Calculated properties

Q: What does HSEsol give for trimanganese tetraoxide (I41/amd, no. 141)?
A: The computed direct band gap is 2.87 eV.

Q: What does r2SCAN0 give for chromium(II) sulfide (C2/c, no. 15)?
A: The computed band gap is 3.11 eV.

Q: What does revTPSS give for diaspore (AlO(OH)) (Pnma)?
A: The incompressibility is 151 GPa.
As measured, AlO(OH) (Pnma) has a bulk modulus of 145.3 GPa (ultrasonics by Haussühl).

Task: estimate the G0W0 from r2SCAN result for CdI2-type germanium diiodide (after r2SCAN+rVV10 structural relaxation).
Answer: computed direct band gap 2.90 eV
In experiments on GeI2 (P-3m1), the band gap is 2.59 eV (optical measurement).

Task: estimate the r2SCAN0 result for tetragonal AuCsI3 perovskite (after r2SCAN+rVV10 structural relaxation).
Answer: computed band gap 1.34 eV
Experimentally, it has a band gap of 1.31 eV.

Task: estimate the HSEsol result for hexagonal Sc3In (P63/mmc).
Answer: volume per atom 22.5 A^3/atom
In the lab, it shows a volume of 23.13 Å³/atom (diffraction).

Q: What does PBE give for MnCuO2 (C2/m, no. 12)?
A: The b is 2.882 angstrom, the cell parameter along the c axis is 5.917 angstrom and the angle between the a and c axes is 103.75 deg.
Experiment gives it b = 2.883, c = 5.891 Å (powder XRD, on the paper's own axes).

Q: What does r2SCAN+rVV10 give for BaFe12O19 (P63/mmc)?
A: The cohesive energy E_coh is 5.44 eV per atom.

Q: What does MS2 give for zircon-type holmium orthovanadate?
A: The volume per atom is 13.0 A^3/atom.
Experiment gives it a volume of 13.30 Å³/atom (diffraction).

Q: What does G0W0 from r2SCAN, plus r2SCAN's shift by spin-orbit coupling give for SnSr2Se5 (P21212, no. 18) (after r2SCAN+rVV10 structural relaxation)?
A: The computed direct band gap is 2.08 eV.

Task: estimate the LAK result for rock salt silver bromide.
Answer: transverse optical phonon frequency at the Γ point 74.4 cm⁻¹
In the lab, AgBr (Fm-3m) shows a zone-centre TO phonon of 80 cm⁻¹ (infrared reflectivity oscillator fit).

Q: What does r2SCAN give for Bi2Ca (Cmcm, no. 63)?
A: The cohesive energy E_coh is 2.83 eV per atom.

Q: What does PBEsol give for BaB6 (Pm-3m)?
A: The isotropic shear modulus is 135 GPa, the aggregate Young's modulus is 311 GPa, the orientation-averaged Poisson's ratio is 0.157, the C11 is 400 GPa, the C12 is 27.1 GPa and the C13 is 27.1 GPa.
Experiment gives it a Young's modulus of 385 GPa (298 K).

Q: What does LDA give for L12 Pt3Sc (Pm-3m, no. 221)?
A: The cell length a is 3.922 angstrom.
In the lab, it shows a = 3.958 Å (diffraction).

Q: What does B3LYP give for B20 RuGe?
A: The computed band gap is 0.96 eV.
Experimentally, it has a band gap of 0.15 eV (B20 cubic, ceramic, electrical resistivity).

Q: What does PBE+D3 give for barium zinc oxysulfide (Cmcm, no. 63)?
A: The volume per atom is 19.2 A^3/atom.
In the lab, it shows a volume of 19.47 Å³/atom (240 K, diffraction).

Task: estimate the optB88-vdW result for Pt2B (P63/mmc, no. 194).
Answer: ΔEf -0.15 eV per atom

Task: estimate the AM05 result for beta-Ge3N4 (P63/m).
Answer: volume per atom 12.3 A^3/atom

Task: estimate the r2SCAN, corrected for spin-orbit coupling result for SnCdTl2Se4 (I-42m, no. 121).
Answer: ΔEf -0.53 eV per atom

Task: estimate the SCAN result for double perovskite barium zinc tungstate.
Answer: volume per atom 13.3 A^3/atom
In the lab, it shows a volume of 13.37 Å³/atom (diffraction).

Task: estimate the HSE06+D3 result for gold.
Answer: isotropic shear modulus 32.6 GPa, aggregate Young's modulus 92.3 GPa, orientation-averaged Poisson's ratio 0.415, C11 204 GPa, C12 170 GPa and C13 170 GPa
Experiment gives it a shear modulus of 28.5 GPa (polycrystal, hard-drawn), a Young's modulus of 77 GPa (293 K), a Poisson's ratio of 0.44 (polycrystal, 295 K), a C11 of 192.9 GPa (fcc, single crystal, 298 K) and a C12 of 157 GPa (fcc).

Q: What does revPBE+D3 give for lacunar spinel V4GaSe8 (F-43m, no. 216)?
A: The cell length a is 9.989 angstrom.
Experiment gives it a = 10.135 Å (diffraction).

Q: What does BEEF-vdW give for CdTmCsTe3 (Cmcm, no. 63)?
A: The cell length a is 4.543 angstrom, the b is 17.439 angstrom and the cell parameter along the c axis is 11.904 angstrom.
Experiment gives it a = 4.457, b = 16.824, c = 11.696 Å (293 K, diffraction, on the paper's own axes).

Q: What does r2SCAN give for cotunnite (lead(II) chloride) (Pnma, no. 62)?
A: The cell length a is 7.673 angstrom, the b is 4.551 angstrom and the cell parameter along the c axis is 9.180 angstrom.
Experimentally, it has a = 7.605 Å (compiled crystal data, on the paper's own axes).

Task: estimate the AM05 result for orthorhombic aluminum tungstate (remark: without LO-TO splitting).
Answer: ω_max(Γ) 1041 cm⁻¹

Task: estimate the G0W0 from r2SCAN+U with spin-orbit coupling result for alpha-cobalt iodide (structure optimized with r2SCAN+rVV10+U).
Answer: computed band gap 2.98 eV

Task: estimate the r2SCAN+D4 result for rock salt lanthanum nitride (Fm-3m, no. 225).
Answer: ΔEf -1.59 eV per atom
Experiment gives it a formation enthalpy of -299.2 kJ/mol (cubic, 298 K).

Task: estimate the r2SCAN0 result for NaCl-type ytterbium monosulfide.
Answer: transverse optical phonon frequency at the Γ point 193 cm⁻¹
Experimentally, it has a zone-centre TO phonon of 195 cm⁻¹ (300 K).

Q: What does PBE give for PdGd (Cmcm, no. 63)?
A: The cell length a is 3.811 angstrom, the b is 10.757 angstrom and the cell parameter along the c axis is 4.557 angstrom.
When it is measured, a = 3.736, b = 10.55, c = 4.548 Å (diffraction, on the paper's own axes).

Task: estimate the LDA result for rock salt silver(I) fluoride (remark: the same as without the splitting, since it is a metal in LDA).
Answer: maximum phonon frequency at Γ with the non-analytical term correction 211 cm⁻¹
Experiment gives it a zone-centre LO phonon of 9.6 THz (NaCl structure).

Q: What does HSE06 give for rock salt zirconium carbide (Fm-3m, no. 225)?
A: The isotropic shear modulus is 182 GPa, the aggregate Young's modulus is 435 GPa, the orientation-averaged Poisson's ratio is 0.195, the C11 is 495 GPa, the C12 is 109 GPa and the C13 is 109 GPa.
In experiments on it, the shear modulus is 173 GPa (298 K), the Young's modulus is 410 GPa (cubic), the Poisson's ratio is 0.196, the C11 is 470 GPa (roughly, at room temperature, from phonon dispersion curves) and the C12 is 98.7 GPa (single crystal, 298 K, carbon-deficient, ZrC0.89 to ZrC0.94).

Q: What does revPBE+D3 give for ε-cobalt monosilicide?
A: The isotropic shear modulus is 141 GPa, the aggregate Young's modulus is 357 GPa, the orientation-averaged Poisson's ratio is 0.265, the C11 is 442 GPa, the C12 is 160 GPa and the C13 is 160 GPa.
In the lab, it shows a C11 of 345.3 GPa (single crystal, 300 K) and a C12 of 131.3 GPa (single crystal, 300 K).